Simulation summary

DFT (r2SCAN) run on Ga4Al4PAs7 (R3), neutral vacant arsenic site (site 1 of 3), 32-site supercell, all Δμ = 0 relative to the elemental phases finished: formation energy = 2.8 eV
r2SCAN+SOC run on In5Bi (R32), (10-10) surface, 9.9 Å film (remark: doubtful: it includes the strain energy of another functional's geometry) finished: surface energy = 0.3 J/m²
DFT (PBEsol) run on Sr7Ca3 (P-1) finished: volume = 48 Å³ per atom
rVV10 run on MnCoPdNi (P4_2/mmc), neutral manganese-on-cobalt antisite, 32-site supercell, all Δμ = 0 relative to the elemental phases (remark: doubtful: it includes the strain energy of another functional's geometry) finished: formation energy = 0.3 eV
hybrid DFT (HSE06) run on Ba4AgGe (C2/c), (001)-oriented surface, 9.2 Å slab finished: work function = 2.2 eV
hybrid DFT (HSE06) run on alpha-Y2NCl3 finished: lattice constant a = 12.84 Å, lattice constant b = 6.698 Å, lattice constant c = 6.103 Å [experiment: a = 12.761, b = 6.676, c = 6.1 Å (on the paper's own axes)]
DFT (r2SCAN) run on Hf3Ge2 (P4/mbm), cobalt-for-hafnium substitution (6-fold site), with 16.7% cobalt finished: density of states within about 0.4 eV of the Fermi level = 0.532 states/eV per atom
SevenNet-0 (machine-learned potential) run on trimanganese silicide (Fm-3m), gold-for-silicon substitution, 1 out of 8 finished: substitution energy = 2.5 eV
r2SCAN+D4 run on CuBC4N4 (P-43m), Ga substituting for Cu, 1 in 4 finished: net spin moment of the cell = 2 μB, largest spin moment on one atom = 0.089 μB
HSE03 run on Nb5Se4 (I4/m), (110)-oriented surface, 13.9 Å slab (remark: doubtful: it includes the strain energy of another functional's geometry) finished: surface energy = 0.6 J/m²
DFT (PBEsol) run on WMoC2 (Imm2), sulfur-for-carbon substitution (next to 4 Mo and 2 W), 1 out of 16 finished: substitution energy = 0.2 eV
DFT (r2SCAN) run on dimanganese boride (Fddd), (010)-oriented surface, 3.5 Å slab finished: density of states within about 0.2 eV of the Fermi level = 0.554 states/eV per atom, spin polarisation near the Fermi level = 5.05 %, largest spin moment on one atom = 3.363 μB
r2SCAN+rVV10 run on RhTaO4 (P2/c), Mn substituting for Rh, 1 in 4 finished: calculated widest gap near the Fermi level = 0.316 eV, calculated gap between filled and empty levels = 0.316 eV
DFT (r2SCAN) run on CuAl7 (Cm) finished: density of states within about 0.4 eV of the Fermi level = 0.333 states/eV per atom
HSE12s run on Li2O (Pnma), (001) surface, 8.7 Å film finished: calculated smallest direct gap = 3.983 eV
DFT (r2SCAN) run on InGaTe2, lead-for-indium substitution in a sheet, 1 out of 9 finished: lattice constant a = 4.219 Å, height between the outermost atoms = 5.499 Å, mean distance from the doped site to its 4 nearest neighbours = 2.952 Å, change in area per atom = 0.468 %
DFT (r2SCAN) run on CsCl-type iron monosilicide, vanadium-for-silicon substitution, 1 out of 16 finished: lattice constant a = 2.733 Å, mean distance from the doped site to its 8 nearest neighbours = 2.389 Å, change in volume per atom = 0.651 %
DFT (r2SCAN) run on Sc2VRh5B2 (P4/mbm) finished: density of states within about 0.4 eV of the Fermi level = 0.391 states/eV per atom, spin polarisation near the Fermi level = 38.83 %, largest spin moment on one atom = 1.331 μB
hybrid DFT (HSE06) run on Hf5In2 (C2/m), (100) surface, 6.3 Å film (remark: doubtful: it includes the strain energy of another functional's geometry) finished: surface energy = 1.9 J/m²
DFT (r2SCAN) run on Nb3Sb2Te5 (I-43m), titanium-for-niobium substitution, 1 out of 12 finished: lattice constant a = 9.893 Å, mean distance from the doped site to its 9 nearest neighbours = 2.930 Å, change in volume per atom = -0.052 %
r2SCAN+SOC run on IrIn3 (P4_2/mnm), silver-for-indium substitution (8-fold site), 1 out of 24 finished: density of states within about 0.4 eV of the Fermi level = 0.320 states/eV per atom
hybrid DFT (HSE06) run on Cd3Zn4Se7 (R3), copper-for-cadmium substitution, 1 out of 6 finished: calculated widest gap near the Fermi level = 1.242 eV, calculated gap between filled and empty levels = 0.415 eV, net spin moment of the cell = 1 μB, largest spin moment on one atom = 0.440 μB
HSE12+SOC run on BaSbSe2F (P2_1/c), sheet, 1-layer slab finished: calculated band gap = 2.2 eV
MEAM (force field) run on Mn2Fe3Co2 (C2/m) (remark: without LO-TO splitting) finished: highest zone-center phonon frequency = 294 cm⁻¹